Simulation summary

| formula | symmetry | case | experiment | functional | result |
|---|---|---|---|---|---|
| NbZrB2 | Amm2 | - | - | r²SCAN+rVV10 | ρ_calc 6.89 g/cm³; energy above the lowest-energy combination of other phases 47 meV atom⁻¹; E_coh per atom 7.14 eV/atom; density of states at the Fermi level 0.34 per eV per atom |
| Heusler GaMnCo2 | - | - | - | r2SCAN | ρ_calc 8.81 g/cm³; energy above the lowest-energy combination of other phases 2 meV atom⁻¹; E_coh per atom 4.09 eV/atom; density of states at the Fermi level 0.59 per eV per atom |
| AuY2Ge | Amm2 | (110) facet | - | r2SCAN | surface energy per unit area 1.09 J/m² |
| Mn2Ca2As2O | C2/m | (001) facet | - | r2SCAN | surface energy per unit area 0.62 J/m² |
| Cu2SrGeS4 | P3_221 | - | - | the study of doping limits (r²SCAN, against HSE06's band edges) | n-type pinning energy below the CBM 1.12 eV; EF − EV at the p-type doping limit -0.22 eV |
| Sc4Y3LaO12 | Pm | - | - | HSE06 with spin-orbit coupling where it matters, at 300 K | HSE06 electron DOS mass 3.68 m₀ |
| CoCuAg2O4 | P2/m | - | - | r²SCAN+U | ρ_calc 7.40 g/cm³; energy above the lowest-energy combination of other phases 1 meV atom⁻¹ |
| Zn8Pd3La3 | Immm | - | - | PBEsol | V/N 18.5 Å³ per atom |
| SnAl2O5 | Cmcm | - | - | r2SCAN | E_form -2.67 eV/atom |
| Cd2Ta3N | P4_132 | - | - | r2SCAN | elongation of the crystal's equilibrium form 1; flatness of the equilibrium crystal shape 1; dominant facet family's share of the equilibrium crystal shape (ECS) area 47 %; area-weighted mean surface energy from the Wulff construction 1.99 J/m²; energy of formation for a particle 5 nanometres in size -0.084 eV/atom; degree of sphericity of the equilibrium crystal habit 0.97 |
| Sc4Te3 | Cmmm | - | - | linear response in LDA | max. Stoner factor 0.93 |
| HfRbF5 | Cmce | - | - | HSE06 | calculated minimum direct band gap 9.15 eV; calculated E_gap with SO coupling 9.10 eV |
| LiGaSi2O6 | C2/c | (110) surface | - | HSE06, as a correction to r²SCAN | HSE06 electron affinity 2.78 eV; HSE06 E_vac − E_VBM at the most stable surface 9.26 eV |
| N8H32ZrTe3Br24 | Pm-3m | - | - | HSE06+D3 | V/N 17.3 Å³ per atom |
| Cu4Ti3 | I4/mmm | - | volume = 13.86 Å³/atom (diffraction) | r2SCAN | V/N 13.7 Å³ per atom |
| Sc3GeSe2 | Immm | (001) facet | - | r²SCAN+rVV10 | work function φ 2.99 eV |